compound  space group  case  functional  remark  result  experiment
rhombohedral GeS3Se3Sn2  R3  -  rVV10  -  electron effective mass 0.31 m_e  -
trigonal ordered PbSi0.25Ge0.75  P3m1  biaxial ε∥ = -0.75%, (10-10) plane  SevenNet-0 (machine-learned potential)  -  energy relative to the unstrained structure 0.392 meV/atom; mean in-plane stress σ∥ (positive = tensile) -0.248 GPa  -
rhombohedral AuLa2  R-3m  -  PBEsol  -  ρ × λ parallel to the c axis 11.29 10⁻¹⁶ Ω m²  -
tetragonal Ag2GeLaSi  I4mm  +2.4% biaxial strain in (001), no Poisson relaxation  PBEsol  -  DOS within ~0.2 eV of EF 0.279 states/eV per atom; energy relative to the unstrained structure 14.61 meV/atom; mean in-plane stress σ∥ (positive = tensile) 4.612 GPa  -
trigonal CaGa2MgPd2  P-3m1  -  MS2  -  ΔEf -0.67 eV/atom  -
β-BaHfO8P2  -  -  PBEsol  -  elastic constant C33 82.39 GPa; elastic constant C44 43.15 GPa; Voigt-Reuss-Hill Poisson ratio ν_VRH 0.250; polycrystalline longitudinal elastic wave velocity vl 5.205 km/s; transverse acoustic velocity vT in polycrystalline form 3.003 km/s; elastic Debye temperature θD 403.6 K  -
trigonal ordered Cs0.5Li2.5Bi  P3m1  -  PBEsol  -  frequency of the lowest Γ-point optical mode (negative values denote imaginary frequencies) 23.73 cm-1  -
trigonal Hf2SSe5Zr  P3m1  -  r2SCAN+D3(BJ)  -  electron effective mass 0.52 m_e  -
Pb3Si4Ge7  R3m  -  LDA  -  ΔEf 0.18 eV/atom  -
tetragonal ordered Hf0.5Zr0.5O2  P-4m2  -  GLLB-SC  -  computed lowest direct bandgap 7.523 eV  -
wurtzite gallium mononitride  P63mc  -  AM05  -  atomic volume 11.3 Å³ per atom  volume = 11.52 Å³/atom (diffraction)
GaAlNAs  P2221  +2% biaxial strain in the (010) plane  N12-SX  -  computed VBM–CBM gap 0.00 eV  -
V3Cu  Cmmm  -  HSEsol  without LO-TO splitting  highest phonon wavenumber at q = 0 (without LO–TO splitting) 260 cm-1  -
monoclinic BaBeO4Si  Cm  -  HSE06  -  computed lowest direct bandgap 6.379 eV  -
monoclinic ordered Ca2Zn0.5Cd0.5As2  Cm  -  PBEsol  -  K0 49 GPa  -
stannite Ag2CdSe4Sn  -  -  r2SCAN  without LO-TO splitting  highest phonon wavenumber at q = 0 (without LO–TO splitting) 227 cm-1  -
tetragonal Ir7PdSi4  I-42m  -  PET-OMat-S (machine-learned potential)  -  elastic constant C44 29.33 GPa; Voigt-Reuss-Hill Poisson ratio ν_VRH 0.392; polycrystalline longitudinal elastic wave velocity vl 4.663 km/s; transverse acoustic velocity vT in polycrystalline form 1.964 km/s; elastic Debye temperature θD 267.5 K  -
trigonal C4MoSi2Ti  P3m1  -  PET-OMat-S (machine-learned potential)  -  elastic constant C44 44.21 GPa; Voigt-Reuss-Hill Poisson ratio ν_VRH 0.329; polycrystalline longitudinal elastic wave velocity vl 7.964 km/s; transverse acoustic velocity vT in polycrystalline form 4.018 km/s; elastic Debye temperature θD 588.7 K  -
rhombohedral Ba2FN  R-3m  biaxial ε∥ = +1.6%, (0001) plane  BLYP  -  energy relative to the unstrained structure 4.004 meV/atom; mean in-plane stress σ∥ (positive = tensile) 1.602 GPa  -
hexagonal CScTeY  P-6m2  -  PBEsol  doubtful  c-axis electron-phonon resistivity at 300 K 254.2 μΩ-cm  -
NbRhCu4  F-43m  at 3 GPa  r2SCAN  without LO-TO splitting  highest phonon wavenumber at q = 0 (without LO–TO splitting) 398 cm-1  -
tetragonal Ge3W2  I4/mmm  -  PBEsol  -  K0 199 GPa  -
tetragonal Al7Rh  P4/mmm  -  r2SCAN-L  -  atomic volume 15.0 Å³ per atom  -
Ba2LaTaO6  R-3  -2% biaxial strain in the (0001) plane  r2SCAN+D3(BJ)-ATM  -  energy relative to the unstrained structure 9.020 meV/atom; mean in-plane stress σ∥ (positive = tensile) -4.380 GPa  -
orthorhombic Au2PtTi  Cmcm  -  r2SCAN  -  ρ(300 K) 47.7 μΩ-cm  -
tetragonal GaOSc2Ti  P4/mmm  -  PBEsol  -  DOS within ~0.2 eV of EF 0.739 states/eV per atom; spin polarisation of the electronic states near the Fermi level -1.00 %; modulus of rigidity (Hill average) 68.51 GPa; Hill Young's modulus EH 174.2 GPa; elastic constant C11 225.0 GPa; elastic constant C12 46.17 GPa  -
orthorhombic CoIrNbRu  Pmmm  -  HSEsol  -  transverse acoustic velocity vT in polycrystalline form 3.675 km/s; elastic Debye temperature θD 513.5 K  -
tetragonal hafnium monosulfide  I41md  in the TiS lattice  BLYP  -  frequency of the lowest Γ-point optical mode (negative values denote imaginary frequencies) 134.6 cm-1  -
triclinic Br3ClCsOTa  P1  -  r2SCAN  -  static dielectric constant 6.9  -
monoclinic ordered Hf1.75Zr0.25Al  Cm  -  r2SCAN+D3(BJ)  -  atomic volume 20.0 Å³ per atom  -
tetragonal BCo2GeY  I4mm  -  MACE-MPA-0 (machine-learned potential)  -  elastic constant C44 82.25 GPa; Voigt-Reuss-Hill Poisson ratio ν_VRH 0.249; polycrystalline longitudinal elastic wave velocity vl 5.502 km/s; transverse acoustic velocity vT in polycrystalline form 3.182 km/s; elastic Debye temperature θD 439.1 K  -
orthorhombic Rh5Ta3  Cmmm  -  LAK  doubtful: it includes the strain energy of another functional's geometry  ΔEf -0.51 eV/atom  -